Calculated properties

Hg1 Mg5 O6 (space group No. 38) was studied in BLYP+D3(BJ), where its volume per atom equals 12.3 A^3/atom. ThO2 (space group Fm-3m) (at 9 GPa) was studied in SCAN, where its volume per atom equals 14.0 A^3/atom. Measurements on ThO2 (Fm-3m) at ambient pressure find a volume of 14.57 Å³/atom (diffraction). Within PET-OMat-S (machine-learned potential), Ge3 Si2 Sn1 (space group No. 156) ((0001) in-plane biaxial strain of -0.5%) is found to have a volume per atom of 24.3 A^3/atom. Within optPBE-vdW, Al6 Ca2 Zn1 (space group No. 12) is found to have a volume per atom of 20.5 A^3/atom. Al3 As1 In1 P2 Sb1 (space group No. 1) was studied in DFT (PBEsol), where its volume per atom equals 24.1 A^3/atom. cubic perovskite CsMgCl3 (space group Pm-3m) (at 1 GPa) was studied in DFT (PBEsol), where its volume per atom equals 24.8 A^3/atom. Ag3 Al2 Au3 Ga1 Y3 (space group No. 44) was studied in HSE06 hybrid DFT, where its volume per atom equals 19.7 A^3/atom. Cd3 Mg1 S2 Se2 (space group No. 160) ((0001) in-plane biaxial strain of +1%) was studied in r2SCAN meta-GGA, where its volume per atom equals 21.3 A^3/atom.